First-principles data

DFT (r2SCAN) run on chalcopyrite AgAlSe2 finished: computed min. direct gap = 1.76 eV; vs measured: band gap = 2.55 eV
PBE0 run on scheelite-type BaWO4 in No. 88 finished: computed min. direct gap = 7.24 eV
an optimally tuned hybrid with spin-orbit coupling run on ZnTe in No. 216, geometry: r2SCAN-rVV10 finished: computed min. direct gap = 2.35 eV; vs measured: band gap = 2.26 eV (298 K)
evGW0 run on gamma-Sn3N4, at the r2SCAN geometry finished: computed min. direct gap = 1.66 eV; vs measured: band gap = 1.6 eV (γ, spinel, direct, approximate)
G0W0 from HSE06 run on defect chalcopyrite HgGa2Se4 in No. 82, geometry: r2SCAN-rVV10 finished: computed min. direct gap = 2.32 eV; vs measured: smallest direct gap = 1.95 eV (thiogallate, 300 K, optical)
r2SCAN0 run on YInO3 in No. 185 finished: computed min. direct gap = 5.01 eV
PBE0 run on CoP3 in No. 204 finished: computed min. direct gap = 1.09 eV
MS2 run on δ-Er2S3 in P21/m (remark: 4f levels left out) finished: computed min. direct gap = 1.68 eV; vs measured: band gap = 2.58 eV (monoclinic, single crystal)
r2SCANh run on alpha-TeO2 finished: computed min. direct gap = 4.22 eV; vs measured: smallest direct gap = 3.79 eV (alpha-TeO2 (paratellurite), powder, diffuse reflectance spectroscopy)
r2SCAN0 run on Na2Ti6O13 in No. 12, at the r2SCAN geometry finished: computed min. direct gap = 5.71 eV; vs measured: band gap = 3.5 eV (powder)
LC-ωPBE run on Pb7O4(BO3)Br3 in No. 15, at the r2SCAN geometry finished: computed min. direct gap = 7.48 eV
B3LYP run on monoclinic Nd2Ti2O7 in No. 4 (remark: 4f levels left out) finished: computed min. direct gap = 4.97 eV
hybrid DFT (HSE06) run on Li2In2GeSe6 in Cc finished: computed min. direct gap = 2.20 eV; vs measured: band gap = 2.3 eV (powder)
revTPSS run on scheelite-type PbMoO4 finished: computed min. direct gap = 2.81 eV
B3LYP run on Pb2MnO4 in P-421c, on the r2SCAN+U structure finished: computed min. direct gap = 3.18 eV
evGW0 run on CsGeB3O7 in No. 33, at the r2SCAN geometry finished: computed min. direct gap = 8.72 eV; vs measured: band gap = 5.76 eV